Calculated properties

At the PBEsol level, Ba3ZrSn2O9 (P-3m1) shows an effective mass of electrons of 0.33 m₀.
At the r2SCAN level, orthorhombic Cu2SrO3 (Cmmm) (-1.2% biaxial strain in the (010) plane) shows a V/N of 13 Å3/atom.
According to PET-OMAD-S (machine-learned potential), trigonal V6PN2 (P312) (remark: without LO-TO splitting) has a maximum zone-center phonon frequency (no LO-TO splitting) of 654 cm-1.
According to PW91, tetragonal TaSnBa2O6 (P4/mmm) has a mean density of states in a window of roughly ±0.2 eV centred on E_F of 0.097 states/eV per atom.
According to PBE, monoclinic Si8GeCSn6 (Cm) (+2.4% uniaxial strain along [001]) has a V/N of 25 Å3/atom.
At the LAK level, TiMoIr3Co3 (P-4m2) (-1% biaxial strain in the (001) plane) shows a mean density of states in a window of roughly ±0.2 eV centred on E_F of 0.516 states/eV per atom, a strain energy per atom of 3.917 meV atom⁻¹ and an average in-plane normal stress (+ tensile, − compressive) of -4.784 GPa.
At the PET-OMAD-S (machine-learned potential) level, spinel Ga2MgO4 (Fd-3m) (+1% biaxial strain in the (001) plane) shows a V/N of 11 Å3/atom.
At the r2SCAN level, rhombohedral MoSi7C8 (R3m) (+0.5% uniaxial strain along [0001]) shows a calculated E_gap of 0.0 eV.
According to SevenNet-0 (machine-learned potential), rhombohedral Zn6PAs3 (R-3m) has a wavenumber of the lowest-lying optical phonon at the Brillouin zone centre (negative if imaginary) of -57.17 cm-1.
At the LDA level, Nb2WMo (P2/m) (-1.2% biaxial strain in the (100) plane) shows a V/N of 16 Å3/atom.
According to PET-OMat-S (machine-learned potential), trigonal Al2GaN3 (P3m1) (P3m1 order with 33% unlike pairs) has a V/N of 11 Å3/atom.
At the PBEsol level, trigonal TaCr3CN3 (P3m1) (-1.6% uniaxial strain along [0001]) shows a wavenumber of the lowest-lying optical phonon at the Brillouin zone centre (negative if imaginary) of 152.0 cm-1.
At the LDA level, trigonal Ta3B2Si (P-3m1) shows an E_f of -0.5 eV/atom.
At the MACE-MPA-0 (machine-learned potential) level, orthorhombic Zr2HfLi (Pmm2) (+1.5% uniaxial strain along [001], other dimensions held) shows a strain energy per atom of 1.225 meV atom⁻¹ and a longitudinal stress in uniaxial tension (+) or compression (−) of 1.250 GPa.
According to PBE, L12 PtNi3 (Pm-3m) has a magnetic moment of 0.6 Bohr magnetons per atom. As measured, it has a saturation moment per atom of 0.38 μB (Cu3Au type (L1_2), ordered, annealed, ordered; extrapolated to 0 K).
At the PBE level, rhombohedral CoMgO2 (R-3m) shows a mean density of states in a window of roughly ±0.2 eV centred on E_F of 0.647 states/eV per atom, a Fermi-surface average of v_F of 1.293 10⁵ m/s, a spin polarisation near the Fermi level of -100 % and a largest single-site spin moment (m_max) of 2.546 μB.
According to MACE-MPA-0 (machine-learned potential), Mg3Hf2O7 (Cmc21) has an E_f of -3.2 eV/atom.
At the MACE-MPA-0 (machine-learned potential) level, ZrCuInBi (P4/nmm) (-2% biaxial strain in the (001) plane) shows a V/N of 21 Å3/atom.
According to HSE06, a 2D slab of SnGeO4 (-0.8% uniaxial strain along a shortest lattice vector) has an E_vac − E_CBM of 5.0 eV.
At the PBE level, monoclinic W2As3 (C2/m) shows a cell parameter a of 13.48 Å, a b of 3.308 Å, a unit cell dimension c of 9.687 Å, a mass per unit volume of 11.09 g cm⁻³, a mean nearest-neighbour (NN) spacing of 2.541 Å and a β (conventional cell) of 124.8 °. When it is measured, a = 13.322, b = 3.277, c = 9.593 Å (295 K, powder XRD, on the paper's own axes).
According to r2SCAN, NaSbTe2 (P4/mmm) has a V/N of 30 Å3/atom.
At the LDA level, trigonal SnSbBr (P3m1) (remark: doubtful) shows a mean density of states in a window of roughly ±0.2 eV centred on E_F of 0.331 states/eV per atom.
According to r2SCAN, tetragonal PdK2H4 (I4/mmm) has an E_f of -0.4 eV/atom.
At the r2SCAN level, tetragonal Ti2SrBaO6 (P4/mmm) shows a calculated E_g^dir of 2.338 eV. When Ti2SrBaO6 (alloy, Pm-3m) is measured, the smallest direct gap is 3.96 eV (film, optical transmittance).
At the PBEsol level, Fe2Pt2PdNi3 (Pmm2) (-4.5% uniaxial strain along [001]) shows a mean density of states in a window of roughly ±0.2 eV centred on E_F of 0.891 states/eV per atom, a spin polarisation near the Fermi level of -57.52 %, a largest single-site spin moment (m_max) of 3.038 μB, a strain energy per atom of 14.01 meV atom⁻¹ and a longitudinal stress in uniaxial tension (+) or compression (−) of -7.395 GPa.
At the r2SCAN level, tetragonal BiTaK2O6 (P4/mmm) shows a V/N of 14 Å3/atom.
According to LDA, trigonal AlSbO4 (P3121) has a calculated E_g^dir of 2.692 eV.
At the LDA level, GaAl5P3As3 (P3m1) (+1% biaxial strain in the (0001) plane) shows a directional harmonic mean hole mass ⟨1/m_h*⟩⁻¹ of 0.273 m₀, a strain energy per atom of 2.343 meV atom⁻¹ and an average in-plane normal stress (+ tensile, − compressive) of 1.756 GPa.
According to SevenNet-l3i5 (machine-learned potential), a sheet of WSe2 (-0.5% biaxial strain in its plane) (remark: without LO-TO splitting) has a maximum zone-center phonon frequency (no LO-TO splitting) of 294 cm-1.
At the r2SCAN level, RbK5I6 (C2/m) shows a directional harmonic mean hole mass ⟨1/m_h*⟩⁻¹ of 1.103 m₀.
According to GFN1-xTB (tight binding), orthorhombic GeSi5 (Imm2) (+1.2% shear strain between [100] and [001]) has a directional harmonic mean hole mass ⟨1/m_h*⟩⁻¹ of 0.286 m₀, a strain energy per atom of 0.544 meV atom⁻¹ and a shear component of the stress tensor of 0.649 GPa.
According to MACE-MPA-0 (machine-learned potential), cubic Nb2SrBaO6 (Fm-3m) has a Hill shear modulus of 72.62 GPa, an isotropic Young's modulus in the Voigt–Reuss–Hill (VRH) scheme of 189.6 GPa, a c11 of 308.6 GPa, a c12 of 89.49 GPa and a c44 of 54.83 GPa.